DFT results

Task: estimate the r²SCAN+D3 result for perovskite rubidium manganese fluoride (space group Pm-3m, no. 221).
Answer: calculated band gap 3.72 eV

Q: What does optB88-vdW give for tellurobismuthite (bismuth telluride)?
A: The calculated band gap is 0.37 eV.
Experimentally, Bi2Te3 (R-3m) has a band gap of 0.15 eV (rhombohedral tetradymite, spectroscopy).

Task: estimate the revTPSS result for CdP4 (space group P21/c).
Answer: calculated band gap 0.35 eV
Measurements on it find a band gap of 1.15 eV (monoclinic, polycrystal, thermal gap from electrical measurements, resistivity and Hall constant).

Q: What does B3LYP give for Ba(IO3)2·H2O (space group C2/c, no. 15)?
A: The calculated band gap is 5.59 eV.

Q: What does hybrid DFT (HSE06) give for BaAg2SnS4 (space group I222)?
A: The calculated band gap is 1.43 eV.
Measurements on it find a band gap of 1.77 eV (orthorhombic, single crystal).

Task: estimate the CAM-B3LYP result for LuPrSe3 (space group Cmcm, no. 63) (r2SCAN+rVV10 optimized structure) (remark: 4f levels left out).
Answer: calculated band gap 3.70 eV
When LuPrSe3 (Cmcm) is measured, the band gap is 1.56 eV (powder, diffuse reflectance).

Task: estimate the r²SCAN0 result for zinc-blende ZnTe.
Answer: calculated band gap 3.21 eV
When it is measured, the band gap is 2.25 eV (sphalerite, at Γ).

Q: What does DFT-PBE give for sodium metaborate (space group R-3c, no. 167)?
A: The calculated band gap is 4.11 eV.

Q: What does TASK give for magnesium plumbide (space group Fm-3m, no. 225) (based on the r2SCAN crystal structure)?
A: The calculated band gap is 0.74 eV.

Task: estimate the QSGW with the vertex result for cesium triborate (space group P2_12_12_1, no. 19) (based on the r2SCAN crystal structure).
Answer: calculated band gap 10.29 eV
Experiment gives it an optical gap of 7.42 eV (absorption edge).

Task: estimate the vdW-DF3-opt2 result for zirconium trisulfide (space group P2_1/m, no. 11).
Answer: calculated band gap 1.03 eV
Experiment gives ZrS3 (P21/m) an optical gap of 2.17 eV (monoclinic, single crystal, optical transmission).

Q: What does revPBE give for tetragonal PWO?
A: The calculated band gap is 3.56 eV.
In experiments on it, the band gap is 3.9 eV (scheelite).

Task: estimate the HSEsol result for CoS2 (space group Pa-3).
Answer: calculated band gap 0.00 eV
Experiment gives CoS2 (Pa-3) a band gap of 0 eV (a metal, no gap).

Q: What does HSE06+D3 give for ordered Ba0.5Sr0.5TiO3 (space group Fm-3m, no. 225)?
A: The calculated band gap is 3.37 eV.
As measured, Ba0.5Sr0.5TiO3 (alloy, Pm-3m) has an optical gap of 3.96 eV (film).

Q: What does LC-ωPBE give for InSb2Se4Br (space group C2/m, no. 12) (r2SCAN+rVV10 optimized structure)?
A: The calculated band gap is 5.61 eV.
In the lab, InSb2Se4Br (C2/m) shows a band gap of 1.35 eV (UV-vis diffuse reflectance).

Q: What does hybrid DFT (HSE06) give for orthorhombic bismuth tantalate?
A: The calculated band gap is 4.53 eV.
Experiment gives BiTaO4 (phase not stated) a band gap of 2.6 eV.